Simulation summary

In experiments on bulk AuBe (P213), the band gap is 0 eV (a metal, no gap).
Task: estimate the PBE+SOC result for the (001) B20 AuBe surface (film thickness 4.7 Å).
Answer: theoretical bandgap energy 0.00 eV

Task: estimate the PET-OMat-S (machine-learned potential) result for the (100) In3AsSb2 surface (space group Imm2, orthorhombic) (film thickness 4.6 Å).
Answer: surface formation energy 0.31 J/m^2

Q: What does PET-OMat-S (machine-learned potential) give for the Se_Te defect (next to 3 Sb) in GeSb2Te4 (space group R3m, rhombohedral) (1 in every 16 substituted) (remark: doubtful: it includes the strain energy of another functional's geometry)?
A: The ΔE_sub is -0.12 eV.

Task: estimate the SevenNet-l3i5 (machine-learned potential) result for the (100) In2Te5 surface (space group I4/m, tetragonal) (film thickness 8.0 Å).
Answer: surface formation energy 0.06 J/m^2

Task: estimate the PBE+D3 result for ordered In0.5Ga0.5Sb (space group P3m1, trigonal) (remark: doubtful: it includes the strain energy of another functional's geometry).
Answer: enthalpy of formation -0.10 eV/atom

Task: estimate the GGA-PBEsol result for a neutral Ta-on-Li antisite (site 2 of 2) in Li2TaNbO6 (space group R3) (40-atom cell).
Answer: net spin magnetisation per cell 2 μB

Task: estimate the revPBE+D3(BJ) result for the (100) surface of SnCuO2 (space group P4/nmm) (7.7 Å film).
Answer: theoretical bandgap energy 0.00 eV

Q: What does GGA-PBEsol give for B6AsN5 (space group P31m, trigonal)?
A: The HV (empirical estimate) is 42.61 GPa, the longitudinal wave velocity of the polycrystalline aggregate is 12.82 km/s, the transverse elastic wave velocity in the polycrystal is 8.248 km/s and the Debye temperature from elastic constants is 1410 K.